Simulation summary

olivine-type NaHoGeO<sub>4</sub> | r2SCAN, at 300 K with vibrations | r2SCAN volume at 300 K including vibrational effects 13.81 Å^3/atom [experiment: volume 13.85 Å³/atom (diffraction)]
Ta<sub>5</sub>Pt (C2/m) | r2SCAN meta-GGA | elastic shear modulus 82 GPa | tensile modulus 220 GPa
Hf<sub>2</sub>TaMn<sub>3</sub> (P6<sub>3</sub>/mmc), (10-10)-oriented surface | r2SCAN+rVV10 | surface formation energy 2.38 J/m²
hexagonal delafossite copper scandium oxide | an optimally tuned hybrid with spin-orbit coupling | calculated bandgap 4.25 eV [experiment: CuScO2 (phase not stated): optical gap 3.3 eV]
CaFe2O4-type strontium yttrium oxide, start: r²SCAN | GW (G0W0@r2SCAN) | calculated bandgap 6.10 eV [experiment: band gap 6.1 eV (vacuum-ultraviolet reflectance)]
L12 La<sub>3</sub>In (Pm-3m), (111)-oriented surface | r2SCAN meta-GGA (remark: on (111), with the saddle 0.57 eV below the gas) | dissociative adsorption barrier of gas-phase H<sub>2</sub>O (r2SCAN) 0.00 eV
Sn<sub>7</sub>Ge<sub>16</sub>WO<sub>48</sub> (C2) | r2SCAN meta-GGA (remark: the magnetic order is undecided) | maximum local magnetic moment 0.80 Bohr magnetons | μ<sub>0M</sub> 0.02 T | energy gain of the FM state over the most stable alternative spin configuration 0.0 meV per magnetic atom
Al<sub>31</sub>Sn (Pm-3m), (221)-oriented surface | r2SCAN meta-GGA | surface formation energy 0.96 J/m²
Ba2GeAs2 (P21/c) | r2SCAN meta-GGA | bulk modulus B 36 GPa
AgCuCdSiTe<sub>4</sub> (I-4), neutral Cu vacancy, Cu-rich conditions | r2SCAN+rVV10 | E<sub>f</sub> 0.11 eV
Mn<sub>13</sub>Fe<sub>3</sub> (P4/mmm) | r2SCAN meta-GGA | theoretical density 6.91 g/cm^3 | E<sub>hull</sub> (compound itself excluded from the hull) 55 meV/atom | cohesive energy 3.44 eV per atom | DOS at E<sub>F</sub> 0.50 per eV per atom
D8m pentatungsten trisilicide, (100)-oriented surface | DFT-LDA | surface formation energy 2.73 J/m²
Sr<sub>2</sub>GaSbO<sub>6</sub> (I4/m) | r2SCAN, harmonic | min. optical phonon freq. at Γ (DFT-r2SCAN, neg. if imag.) 23 cm^-1 | highest Γ-point phonon frequency without LO-TO splitting (r2SCAN) 784 cm^-1 | r2SCAN frequency of the softest cell-doubling mode (imaginary shown as negative) 36 cm^-1 | frequency of the leading phonon instability in r²SCAN (negative, 0 if no mode is unstable) 0 cm^-1 | ω<sub>max</sub> (r2SCAN) 786 cm^-1 | mode-averaged phonon frequency ω<sub>avg</sub> from the r2SCAN meta-GGA 320 cm^-1
V<sub>2</sub>Fe<sub>3</sub>Pt<sub>3</sub> (Pmmm), (112)-oriented surface | RPBE | O adsorption energy (RPBE) -1.154 eV
CdAlBiTe (R3m) | r2SCAN meta-GGA | average volume per atom 33.5 Å^3/atom
Cd<sub>2</sub>Ge<sub>2</sub>SbAs<sub>3</sub> (C2) | r2SCAN+rVV10 | formation enthalpy -0.08 eV per atom
PrMnO<sub>4</sub> (I4<sub>1</sub>/amd), (100)-oriented surface | the study of adsorption in HSE06+D4 (starting from r2SCAN's structures) | OH adsorption energy (HSE06+D4) 1.985 eV
CuGaGeTe<sub>4</sub> (I-4), neutral Te vacancy | r2SCAN meta-GGA | total magnetic moment difference (cell with one vacancy minus perfect cell) 0.00 Bohr magnetons
CoIn<sub>7</sub>Ga<sub>8</sub>Al<sub>16</sub>O<sub>48</sub> (C2) | r2SCAN meta-GGA | elastic shear modulus 65 GPa | tensile modulus 165 GPa
Sc<sub>4</sub>AsTe<sub>3</sub> (Cmmm) | r2SCAN+rVV10 | average volume per atom 24.0 Å^3/atom
HfZr<sub>3</sub>O<sub>8</sub> (I-42m) | HSE06, of the electrons alone, at long wavelengths | birefringence magnitude 0.102 | refractive index n 2.161
CdCu2GeS3Se (Cm), interstitial Pd | r2SCAN, against HSE06's band edges | position of the defect's donor level below E<sub>CBM</sub> 1.25 eV | depth of the defect's deepest level from the nearer band edge 0.16 eV
BaMgO<sub>2</sub> (P3<sub>1</sub>21), (01-12)-oriented surface | r2SCAN meta-GGA | surface formation energy 1.08 J/m²
AuScO<sub>2</sub> (P6<sub>3</sub>/mmc) | HSE06 hybrid DFT | formation enthalpy -2.32 eV per atom
tetragonal scheelite bismuth orthovanadate (I4<sub>1</sub>/a), (001)-oriented surface | r2SCAN+rVV10 | surface formation energy 0.63 J/m²
Y<sub>4</sub>CoTe (Pnma) | r2SCAN+rVV10 | theoretical density 5.79 g/cm^3 | E<sub>hull</sub> (compound itself excluded from the hull) 43 meV/atom | cohesive energy 4.69 eV per atom | DOS at E<sub>F</sub> 0.49 per eV per atom
Ti<sub>6</sub>Ga<sub>2</sub>O (P-3m1), (10-10)-oriented surface | r2SCAN meta-GGA | WF 4.10 eV
MnZrO3 (R3c) | r2SCAN+U | formation energy E<sub>f</sub> of the most favorable swap defect between two different elements 0.62 eV
Y<sub>6</sub>Cu<sub>2</sub>Ag (Immm) | r2SCAN meta-GGA | bulk modulus B 55 GPa
ZnGaAsS (R3m) | optB86b-vdW | theoretical density 4.67 g/cm^3 | E<sub>hull</sub> (compound itself excluded from the hull) 38 meV/atom
calcium metagermanate (CaGeO<sub>3</sub>) (P2<sub>1</sub>/c) | HSE06 hybrid DFT | calculated bandgap 5.16 eV
Tl<sub>2</sub>TiO<sub>3</sub> (Pnma) | HSE06 hybrid DFT | calculated bandgap 1.18 eV